Computed values

* trigonal PdNiIn3 [P3m1, no. 156], -1.5% strain applied along the [0001] axis: DFT (PBEsol) D(E) averaged from about 0.2 eV below to about 0.2 eV above EF 0.314 states/eV per atom, uniaxial tensile stress (negative in compression) -2.700 GPa
* tetragonal WSi2: DFT (PBEsol) (remark: without LO-TO splitting) highest Γ-point phonon frequency 451 cm-1; vs experiment: WSi2 (I4/mmm): highest zone-centre phonon 450 cm⁻¹ (film, Raman scattering)
* MoVS2Se2 [P-6m2], on the lattice of MoReS2Se2: DFT-LDA total magnetic moment per atom 0.06 Bohr magnetons per atom
* orthorhombic Zr3TiO8 [Amm2, no. 38], at 12 gigapascals: rigid-ion Morse (force field) (remark: doubtful) cell volume per atom 10.4 Å3/atom
* zinc-blende CdS [F-43m]: DFT (r2SCAN) (remark: without LO-TO splitting) highest Γ-point phonon frequency 230 cm-1; vs experiment: CdS (F-43m): highest zone-centre phonon 246 cm⁻¹ (film, 4.1 nm, 100 K, in situ resonant Raman)
* orthorhombic RuCoNi3Al5 [Amm2, no. 38]: PET-OMat-S (machine-learned potential) VRH shear modulus G 74.46 GPa, Hill-averaged Young's modulus 194.4 GPa, Voigt-Reuss-Hill Poisson ratio ν_VRH 0.306, polycrystalline longitudinal sound velocity 6.466 km s⁻¹, polycrystalline shear wave velocity 3.421 km s⁻¹, Debye temperature ΘD from the average sound velocity 493.3 K
* tetragonal Sr2CoMnO5 [P4/mmm, no. 123], -1.2% strain applied along the [001] axis: MACE-MPA-0 (machine-learned potential) cell volume per atom 13.0 Å3/atom
* AgAu3S2 [C2/m]: DFT (r2SCAN) (remark: doubtful: it includes the strain energy of another functional's geometry) formation energy per atom 0.05 eV per atom
* monoclinic WTiNb2O8 [Pm, no. 6], +1% strain applied along the [001] axis: DFT (PBEsol) D(E) averaged from about 0.4 eV below to about 0.4 eV above EF 0.469 states/eV per atom, total energy per atom referenced to zero strain 0.475 meV atom⁻¹, uniaxial tensile stress (negative in compression) 1.479 GPa
* monoclinic ScTaO4 [C2/c, no. 15]: PET-OMAD-S (machine-learned potential) VRH shear modulus G 64.51 GPa, Hill-averaged Young's modulus 170.8 GPa, Voigt-Reuss-Hill Poisson ratio ν_VRH 0.324, polycrystalline longitudinal sound velocity 5.794 km s⁻¹, polycrystalline shear wave velocity 2.958 km s⁻¹, Debye temperature ΘD from the average sound velocity 445.2 K
* chalcopyrite AgAlSe2 [I-42d, no. 122], +3% (110) biaxial strain: DFT (PBE) cell volume per atom 26.1 Å3/atom; vs experiment: unstrained AgAlSe2 (I-42d): volume 23.83 Å³/atom (diffraction)
* fcc Ir [Fm-3m]: rSCAN K0 376 GPa; vs experiment: bulk modulus 341 GPa (fcc, 300 K, neon pressure medium, to 70 GPa, XRD compression)
* hexagonal WMoSe4 [P-6m2, no. 187], +1.2% (0001) biaxial strain: GFN1-xTB (tight binding) harmonic mean of the directional hole effective masses 0.625 mₑ, total energy per atom referenced to zero strain 3.019 meV atom⁻¹, mean in-plane normal stress in the tension-positive convention 2.031 GPa
* ilmenite-type ZnGeO3 [R-3, no. 148]: DFT (PBE) K0 163 GPa
* orthorhombic MnCoPd3Pt3 [Pmm2, no. 25]: DFT-LDA total magnetic moment per atom 0.95 Bohr magnetons per atom
* cubic Mn3ZnN [Pm-3m, no. 221]: DFT (PBEsol) lattice parameter a 3.727 angstrom, calculated density 7.834 g/cm3, average nearest-neighbor distance 2.018 angstrom, distance from zinc to the closest atom in its first coordination shell 2.635 angstrom, first-shell Zn bond distance (max.) 2.635 angstrom; vs experiment: a = 3.902 Å (295 K)
* cubic AuAgSc2 [Fm-3m, no. 225]: MACE-MPA-0 (machine-learned potential) K0 78 GPa
* orthorhombic NbTa [Cmmm, no. 65]: PET-MAD-S 1.6 (machine-learned potential) VRH shear modulus G 22.64 GPa, Hill-averaged Young's modulus 63.81 GPa, Voigt-Reuss-Hill Poisson ratio ν_VRH 0.409, polycrystalline longitudinal sound velocity 3.441 km s⁻¹, polycrystalline shear wave velocity 1.347 km s⁻¹, Debye temperature ΘD from the average sound velocity 172.8 K; vs experiment: Nb0.5Ta0.5 (alloy, Im-3m): Debye temperature 261 K
* trigonal YScIn2O6 [P-3m1, no. 164]: DFT (PBEsol) cell volume per atom 13.4 Å3/atom
* Nb3CN2 [C2/m], +3.6% uniaxial strain along [001], other dimensions held: DFT (r2SCAN) calculated bandgap 0.00 eV
* monoclinic TiGeO4 [P2_1/c, no. 14], -1.5% strain applied along the [100] axis: PET-MAD-S 1.6+D3(BJ) (machine-learned potential) total energy per atom referenced to zero strain 1.760 meV atom⁻¹, uniaxial tensile stress (negative in compression) -3.730 GPa
* SiGeN2O [P21]: MS2 calculated min. direct gap 4.297 eV
* monoclinic Nb2AsP [Cm, no. 8]: WC D(E) averaged from about 0.4 eV below to about 0.4 eV above EF 0.269 states/eV per atom
* hexagonal Ni6BSi2 [P-62m, no. 189], -1.6% strain applied along the [0001] axis: PET-MAD-S 1.6 (machine-learned potential) total energy per atom referenced to zero strain 0.481 meV atom⁻¹, uniaxial tensile stress (negative in compression) -1.007 GPa
* tetragonal PtO: HSEsol calculated bandgap 0.90 eV; vs experiment: PtO (phase not stated): band gap 1.3 eV (anodic passive film on the metal)
* tetragonal Si5C4Ge [I-4m2, no. 119]: DFT (r2SCAN) lattice parameter a 3.184 angstrom, c-axis length 23.52 angstrom, calculated density 3.636 g/cm3, average nearest-neighbor distance 1.943 angstrom, distance from germanium to the closest atom in its first coordination shell 2.310 angstrom, first-shell Ge bond distance (max.) 2.310 angstrom
* AuAg2In [P-6m2]: DFT (r2SCAN) cell volume per atom 18.8 Å3/atom
* hexagonal Ta2NbN3 [P-62m, no. 189], +3% strain applied along the [0001] axis: DFT (PBE) D(E) averaged from about 0.4 eV below to about 0.4 eV above EF 0.115 states/eV per atom
* tetragonal VHf2NbO8 [I-4, no. 82]: PET-OMat-S (machine-learned potential) cell volume per atom 11.0 Å3/atom
* monoclinic CdMnPI [Cm, no. 8], +2% (001) biaxial strain: DFT-LDA total magnetic moment per atom 0.00 Bohr magnetons per atom
* rhombohedral NaBiTe2 [R3m, no. 160]: DFT (PBE) calculated min. direct gap 1.188 eV
* TiTa6 [R-3]: EAM (force field) cell volume per atom 18.0 Å3/atom